When monoclinic Ce4CIBr4 [C2/m, #12] is calculated with r2SCAN+U, the local magnetic moment on C is -0.05 μ_B. When cubic InAg4Sc [F-43m, #216] is calculated with r²SCAN (remark: metallic, and in good metals electrons carry most of the heat), the ratio of bulk to shear moduli (K/G) is 2.37, the longitudinal sound velocity vL is 4.19 km/s, the transverse sound velocity is 2.18 km/s, the average sound velocity is 2.44 km/s, the T_Debye is 271 K and the lower limit of lattice thermal conductivity is 0.66 W m⁻¹ K⁻¹. When TiCs2Cl6 (Fm-3m) is measured, the formation enthalpy is -1797 kJ/mol. We ran r2SCAN+rVV10 on vacancy-ordered double perovskite TiCs2Cl6 and found that its enthalpy of formation is -2.24 eV atom⁻¹. Experiment gives Cu2MgV2O8 (P21/c) a volume of 11.92 Å³/atom (diffraction). We ran r²SCAN on Cu2MgV2O8 [P21/c] and found that its cell volume per atom is 11.8 Å^3/atom. When rhombohedral PuAgLi2Cl6 [R3, #146] is calculated with r2SCAN+U, the net magnetization is 0.25 T. We ran r2SCAN+rVV10 on orthorhombic KHg2SO3Cl3 [Cmc21, #36] and found that its absolute value of eQV_zz/h at the sulfur nucleus is 3.46 MHz and its highest ν_NQR(S) is 1.87 MHz. We ran r²SCAN on orthorhombic GaMg2 [Cmcm, #63] and found that its reflectance at a wavelength of 450 nm is 84 %, its reflectance at a wavelength of 550 nm is 83 %, its reflectance at a wavelength of 633 nm is 82 % and its reflectance at a wavelength of 650 nm is 81 %. When PrAu2Al2 [P4/nmm] is calculated with r²SCAN, the average Bader charge of Pr is 1.61 e, the average Bader charge of Au is -2.43 e and the average Bader charge of Al is 1.62 e. When monoclinic Ni4MnV [C2/m, #12] is calculated with r²SCAN, the absolute value of eQV_zz/h at the manganese nucleus is 16.3 MHz and the highest ν_NQR(Mn) is 4.82 MHz. When cubic PtRhMnTi [F-43m, #216] is calculated with r2SCAN + SOC, the magnetization due to electron spin is 1.04 T. When trigonal CaTlNaCl6 [P-31c, #163] is calculated with r2SCAN+rVV10, the energy separation ΔE to the next valence band is 0.00 eV. When monoclinic V6LiO13 [C2/m, #12] is calculated with HSE06, the maximum absolute local magnetic moment on V (atomic-sphere integration) is 0.84 μ_B. We ran r²SCAN on tetragonal ZnPt5Fe4 [P4/mmm, #123] and found that its elastic tensor component C11 is 372 GPa, its elastic tensor component C12 is 99.7 GPa, its elastic tensor component C13 is 171 GPa, its elastic tensor component C33 is 300 GPa, its elastic tensor component C44 is 100 GPa and its elastic tensor component C66 is 52.0 GPa. We ran r²SCAN on orthorhombic In3Ni3Y2La [Amm2, #38] and found that its 400–700 nm absorption cross section per volume of a sphere in water in the small-particle limit is 15 μm²/μm³ and its 700–1350 nm absorption cross section per volume of a sphere in water in the small-particle limit is 5.6 μm²/μm³. We ran r²SCAN on tetragonal Rh5Zr4Y [P4/mmm, #123] and found that its theoretical bandgap is 0.00 eV. When monoclinic Hf2Cs3P5S18 [Cc, #9] is calculated with r2SCAN+rVV10 shifted to the HSE06 gap, the long-wavelength refractive index is 2.17, the high-frequency dielectric constant is 4.71, the refractive index at a wavelength of 589 nm is 2.27, the long-wavelength Δn is 0.110, the optical anisotropy Δn (589 nm) is 0.139 and the constringence is 14. We ran r²SCAN on trigonal Cs3TlS2O8 [P-3m1, #164] and found that its occupation n_5p per Cs atom is 5.9, its VBM-referenced center of mass of the occupied Cs 5p partial DOS is -6.28 eV, its occupation n_6s per Tl atom is 1.9, its VBM-referenced center of mass of the occupied Tl 6s partial DOS is -2.48 eV, its occupation n_6p per Tl atom is 0.5 and its VBM-referenced center of mass of the occupied Tl 6p partial DOS is -5.15 eV. We ran r²SCAN on Mg3Ga3Al [C2/m] and found that its enthalpy of formation is -0.11 eV atom⁻¹. We ran r²SCAN on rhombohedral AuPt3B [R-3m, #166] and found that its compression modulus is 214 GPa. We ran r²SCAN on Sr2Ni4GeP3 [P4mm] and found that its compression modulus is 66 GPa. When orthorhombic RuLaC2 [Cmcm, #63] is calculated with r²SCAN, the elastic tensor component C11 is 384 GPa, the elastic tensor component C12 is 75.9 GPa, the elastic tensor component C13 is 130 GPa, the elastic tensor component C22 is 256 GPa, the elastic tensor component C23 is 58.6 GPa and the elastic tensor component C33 is 304 GPa. We ran r²SCAN on tetragonal Zn8Au [I4/mmm, #139] (remark: elastically unstable) and found that its density is 9.15 g cm⁻³. We ran r2SCAN shifted to the HSE06 gap + SOC on α-HC(NH2)2SnI3 [Amm2, #38] and found that its refractive index along the a axis at 589 nm is 2.99, its refractive index for 589 nm light polarised parallel to the b-axis is 2.94 and its refractive index nc at 589 nm is 2.87. We ran r²SCAN on orthorhombic VRb2O2F3 [Pnma, #62] and found that its cell volume per atom is 16.2 Å^3/atom. When RbLa2CuSe4 [Cmcm] is calculated with r2SCAN + SOC, the valence-band spin splitting is 0.00 meV, the α (VB spin splitting) is 0.00 eV Å, the spin splitting of the conduction band is 0.00 meV and the CB spin-splitting coefficient α is 0.00 eV Å. We ran r2SCAN + SOC on monoclinic V4CrFeO12 [C2, #5] and found that its orbital moment of Fe with magnetisation in the [1 0 0.92] direction is 0.019 μ_B, its orbital moment of Cr with magnetisation in the [1 0 0.92] direction is -0.028 μ_B, its orbital moment of Fe with magnetisation in the [−0.10 0 1] direction is 0.017 μ_B and its orbital moment of Cr with magnetisation in the [−0.10 0 1] direction is -0.027 μ_B. When hexagonal GaPd2Y [P63/mmc, #194] is calculated with r²SCAN, the occupation n_4d per Y atom is 1.9, the occupied Y 4d band center relative to the Fermi level is -2.61 eV, the occupation n_4d per Pd atom is 9.3, the occupied Pd 4d band center relative to the Fermi level is -3.43 eV, the occupation n_4s per Ga atom is 1.2 and the occupied Ga 4s band center relative to the Fermi level is -6.79 eV. When monoclinic In3Pd2Ba8 [C2/m, #12] is calculated with r²SCAN, the average Bader charge of Ba is 0.98 e, the average Bader charge of Pd is -1.71 e and the average Bader charge of In is -1.46 e. When tetragonal BiPd4La2As3 [P-4m2, #115] is calculated with r²SCAN, the average Bader charge of La is 1.63 e, the average Bader charge of Pd is -0.50 e, the average Bader charge of Bi is 0.23 e and the average Bader charge of As is -0.50 e. When KLiNpTe3 [P21/m] is calculated with r2SCAN+rVV10, the average Bader volume of K is 22.8 Å^3, the average Bader volume of Li is 3.9 Å^3, the average Bader volume of Np is 22.4 Å^3 and the average Bader volume of Te is 50.5 Å^3. We ran r²SCAN on orthorhombic Bi2Al2Sc5 [Cmce, #64] and found that its Sc-3d N(EF) per eV per Sc atom is 0.82, its Al-3p N(EF) per eV per Al atom is 0.25, its Bi-6s N(EF) per eV per Bi atom is 0.003 and its Bi-6p N(EF) per eV per Bi atom is 0.056. When tetragonal Ce5Si4 [P41212, #92] is calculated with r²SCAN, the average Bader charge of Ce is 1.22 e and the average Bader charge of Si is -1.53 e.